At the SevenNet-l3i5 (machine-learned potential) level, sodium chloride (NaCl) shows an average volume per atom of 23.0 A^3/atom. Experimentally, NaCl (Fm-3m) has a volume of 22.43 Å³/atom (diffraction).

At the MEAM (force field) level, Pt2Mo-type VNi2 (#71) (+3% uniaxial strain parallel to [100]) shows an average volume per atom of 12.3 A^3/atom. In experiments on unstrained VNi2 (Immm), the volume is 11.57 Å³/atom (diffraction).

According to GGA-PBEsol, Sr3ZrSn2O9 (#65) ((010) plane strained biaxially by -2%) has an average volume per atom of 13.3 A^3/atom.

According to rev-vdW-DF2, TiSeTe (#187) ((0001) plane strained biaxially by +1.5%) has an average volume per atom of 24.9 A^3/atom.

According to LDA, Li2NbBiO6 (#146) (+2% uniaxial strain parallel to [0001]) has an average volume per atom of 11.5 A^3/atom.

At the PET-MAD-S 1.6+D3(BJ) (machine-learned potential) level, Na2GeO3 (Cmc21) (at 5 GPa) shows an average volume per atom of 12.6 A^3/atom. When Na2GeO3 (Cmc21) at ambient pressure is measured, the volume is 13.78 Å³/atom (diffraction).

According to MACE-MPA-0 (machine-learned potential), MgHfTa2O8 (#3) has an average volume per atom of 11.9 A^3/atom.

At the WC level, alpha-sodium cobalt oxide (+2% uniaxial strain parallel to [1-100]) shows an average volume per atom of 9.5 A^3/atom.

According to PET-OMAD-S (machine-learned potential), Pb3Sn3STe5 (#47) (+1.5% uniaxial strain parallel to [001]) has an average volume per atom of 31.2 A^3/atom.

At the MS2 level, Sc8YInN10 (#2) shows an average volume per atom of 11.9 A^3/atom.

According to PET-OMat-S (machine-learned potential), K2CrAgBr6 (#225) has an average volume per atom of 30.6 A^3/atom.

At the MACE-MPA-0 (machine-learned potential) level, AgAu2Sn (#216) shows an average volume per atom of 19.7 A^3/atom.

At the r²SCAN level, CaCdBiF (#129) shows an average volume per atom of 22.8 A^3/atom.

At the SevenNet-0 (machine-learned potential) level, C40 vanadium disilicide (-2.4% uniaxial strain parallel to [11-20]) shows an average volume per atom of 12.7 A^3/atom. In experiments on unstrained VSi2 (P6422), the volume is 12.82 Å³/atom (diffraction).

At the EAM (force field) level, CoFePt2Ni4 (#47) shows an average volume per atom of 11.6 A^3/atom.

At the SevenNet-l3i5 (machine-learned potential) level, strontium zirconate (SrZrO3) (#127) shows an average volume per atom of 14.4 A^3/atom. Experimentally, SrZrO3 (Pnma) has a volume of 13.79 Å³/atom (diffraction).

According to CHGNet 0.3.0 (machine-learned potential), hexagonal rubidium antimonide (#194) ((0001) plane strained biaxially by -2.4%) has an average volume per atom of 48.6 A^3/atom.

At the PET-OMAD-S (machine-learned potential) level, Cu2O (Pn-3m) shows an average volume per atom of 12.6 A^3/atom. When it is measured, the volume is 12.96 Å³/atom (diffraction).

According to CHGNet 0.3.0 (machine-learned potential), In3GaN4 (P3m1) (-2% biaxial strain in the (0001) plane) has an average volume per atom of 14.6 A^3/atom.

At the vdW-DF level, CaCu5-type lanthanum pentanickel (#191) (external pressure of 16 GPa) (remark: doubtful) shows an average volume per atom of 13.6 A^3/atom. Experimentally, LaNi5 (P6/mmm) at ambient pressure has a volume of 14.42 Å³/atom (diffraction).

At the SevenNet-l3i5 (machine-learned potential) level, SiGe3O8 (C2) shows an average volume per atom of 15.6 A^3/atom.

At the GGA-PBEsol level, CoZnSiO4 (#74) ((100) plane strained biaxially by +1%) shows an average volume per atom of 9.8 A^3/atom.

At the MACE-MPA-0 (machine-learned potential) level, Ta2Nb4C3 (#12) (C2/m chemical order, 50% hetero-pairs) shows an average volume per atom of 14.0 A^3/atom.

According to PET-OMat-S (machine-learned potential), In3NSb2 (P3m1) has an average volume per atom of 29.1 A^3/atom.